First-principles data

BeZnSi2As4 (I-4); N12 (remark: without LO-TO splitting); maximum zone-center phonon frequency (no LO-TO splitting) 545 cm-1
hexagonal GeRhTi (P6̄2m, #189); PET-MAD-S 1.6 (machine-learned potential) (remark: without LO-TO splitting); maximum zone-center phonon frequency (no LO-TO splitting) 284 cm-1
orthorhombic In₃Ru₆TaZr₂ (Cmmm, #65); GGA-PBEsol (remark: without LO-TO splitting); maximum zone-center phonon frequency (no LO-TO splitting) 236 cm-1
tetragonal AgSn₂SrZn (I4̄m2, #119); GGA-PBEsol (remark: without LO-TO splitting); maximum zone-center phonon frequency (no LO-TO splitting) 179 cm-1
tetragonal PdRhTi₄ (P4/mmm, #123); HSE (remark: without LO-TO splitting); maximum zone-center phonon frequency (no LO-TO splitting) 341 cm-1
trigonal I₆VZr (P3̄1m, #162); rVV10 (remark: not the ground state; without LO-TO splitting); maximum zone-center phonon frequency (no LO-TO splitting) 203 cm-1
Ti2PtNiGe2 (R3m); GGA-PBEsol (remark: without LO-TO splitting); maximum zone-center phonon frequency (no LO-TO splitting) 295 cm-1
rhombohedral CsH₂K (R3m, #160); GGA-PBEsol (remark: without LO-TO splitting); maximum zone-center phonon frequency (no LO-TO splitting) 743 cm-1
Sc3NiAl5 (P-62m); HSE (remark: without LO-TO splitting); maximum zone-center phonon frequency (no LO-TO splitting) 374 cm-1
epsilon-InSe (P6̄m2, #187), uniaxially strained by +2.4% along [0001], zero transverse strain; rVV10 (remark: doubtful: differences from other cells or methods may come from unequal k-meshes, smearings or other settings; without LO-TO splitting); maximum zone-center phonon frequency (no LO-TO splitting) 209 cm-1; vs experiment: unstrained InSe (P-6m2): highest zone-centre phonon 226 cm⁻¹ (Raman scattering)
rhombohedral NOZr₃ (R3̄, #148); GGA-PBEsol (remark: without LO-TO splitting); maximum zone-center phonon frequency (no LO-TO splitting) 523 cm-1
orthorhombic CdHgTe₂ (Pmm2, #25); r²SCAN (remark: without LO-TO splitting); maximum zone-center phonon frequency (no LO-TO splitting) 154 cm-1
rhombohedral Cd₅SeTe₄ (R3m, #160); PET-OMat-S (machine-learned potential) (remark: without LO-TO splitting); maximum zone-center phonon frequency (no LO-TO splitting) 172 cm-1
tetragonal SbScSe (P4/nmm, #129); HSE (remark: without LO-TO splitting); maximum zone-center phonon frequency (no LO-TO splitting) 247 cm-1
monoclinic LaLuO₆Y₂ (Pm, #6), -1% strain applied along the [100] axis; GGA-PBEsol (remark: without LO-TO splitting); maximum zone-center phonon frequency (no LO-TO splitting) 575 cm-1
trigonal Fe₂Ga₃ (P3̄m1, #164); GGA-PBEsol (remark: without LO-TO splitting); maximum zone-center phonon frequency (no LO-TO splitting) 301 cm-1
monoclinic Bi₂KNbO₆ (C2/m, #12); MACE-MPA-0 (machine-learned potential) (remark: without LO-TO splitting); maximum zone-center phonon frequency (no LO-TO splitting) 802 cm-1
orthorhombic BaO₃ (Aea2, #41), pressure: 2.5 GPa; optB88-vdW (remark: without LO-TO splitting); maximum zone-center phonon frequency (no LO-TO splitting) 850 cm-1
Cd2MnSe3 (P63mc); GGA-PBEsol (remark: not the ground state; without LO-TO splitting); maximum zone-center phonon frequency (no LO-TO splitting) 232 cm-1
monoclinic GeO₄Pt (P2/m, #10); AM05 (remark: without LO-TO splitting); maximum zone-center phonon frequency (no LO-TO splitting) 763 cm-1
triclinic AgCuSSiTe₃Zn (P1, #1), under biaxial strain of +1.6% in the (001) plane; MACE-MPA-0 (machine-learned potential) (remark: without LO-TO splitting); maximum zone-center phonon frequency (no LO-TO splitting) 378 cm-1
tetragonal AsGa₂Sb (P4/nmm, #129); GGA-PBEsol (remark: without LO-TO splitting); maximum zone-center phonon frequency (no LO-TO splitting) 187 cm-1
trigonal AgAu₂CaZn₂ (P3̄m1, #164), under biaxial strain of -2% in the (0001) plane; HSE (remark: without LO-TO splitting); maximum zone-center phonon frequency (no LO-TO splitting) 187 cm-1
cubic GaNb₆Rh (Pm3̄, #200); PET-OMat-S (machine-learned potential) (remark: without LO-TO splitting); maximum zone-center phonon frequency (no LO-TO splitting) 266 cm-1
chalcopyrite As₂GeZn (I4̄2d, #122), under biaxial strain of +3.6% in the (110) plane; PET-OMat-S (machine-learned potential) (remark: without LO-TO splitting); maximum zone-center phonon frequency (no LO-TO splitting) 248 cm-1; vs experiment: unstrained As2GeZn (I-42d): highest zone-centre phonon 276 cm⁻¹ (room-temperature micro-Raman)
LiSbS2 (Pnma); r2SCAN+D3(BJ) (remark: without LO-TO splitting); maximum zone-center phonon frequency (no LO-TO splitting) 451 cm-1
orthorhombic AlGeSiZr₂ (Imm2, #44); HSE (remark: without LO-TO splitting); maximum zone-center phonon frequency (no LO-TO splitting) 418 cm-1
Au5Ni (P4/mmm); r²SCAN (remark: without LO-TO splitting); maximum zone-center phonon frequency (no LO-TO splitting) 211 cm-1
half-Heusler GePdZr; PET-OMat-S (machine-learned potential) (remark: without LO-TO splitting); maximum zone-center phonon frequency (no LO-TO splitting) 206 cm-1
ZnN2F2 (C2/m), at 1 GPa; r2SCAN+D3(BJ) (remark: without LO-TO splitting); maximum zone-center phonon frequency (no LO-TO splitting) 2425 cm-1
orthorhombic Al₅P₄Sb (Imm2, #44); PET-OMAD-S (machine-learned potential) (remark: without LO-TO splitting); maximum zone-center phonon frequency (no LO-TO splitting) 433 cm-1
tetragonal As₂Mg₄O (I4/mmm, #139); GGA-PBEsol (remark: without LO-TO splitting); maximum zone-center phonon frequency (no LO-TO splitting) 513 cm-1